DFT results

formula & symmetry & system & functional & remark & result & lab value \\
\hline
C$_{14}$H$_{14}$N$_{4}$O$_{6}$ & No. 2 & at 1.5 GPa & r2SCAN+D3(BJ) & - & a-axis lattice constant 3.485 Å; unit-cell edge length b 7.312 Å; cell length c 12.25 Å; crystallographic density D$_{x}$ 1.801 g/cm^3; ⟨d$_{NN}$⟩ 1.133 Å; shortest H nearest-neighbour distance 1.017 Å & C14H14N4O6 (P-1): a = 3.671, b = 7.603, c = 12.478 Å (single crystal, 100 K, single-crystal X-ray diffraction, on the paper's own axes) \\
SrMgSn$_{2}$Se$_{4}$ & No. 65 & +3% biaxial strain in the (100) plane & PBEsol & - & reflectance (589 nm) 52.76 %; index of refraction at 193 nm 1.472; optical extinction coefficient at a wavelength of 193 nm 1.915 & - \\
FeCu$_{4}$S$_{5}$ & No. 82 & - & r²SCAN & doubtful & magnetic moment per atom 0.22 Bohr magnetons per atom & - \\
HgGeTeO$_{6}$ & No. 149 & - & r²SCAN & - & harmonic average of the effective mass of holes over crystal directions 0.937 m0; VRH shear modulus G 40.40 GPa; E$_{VRH}$ 110.1 GPa; stiffness matrix element C11 285.6 GPa; stiffness matrix element C12 146.9 GPa; stiffness matrix element C13 76.07 GPa & - \\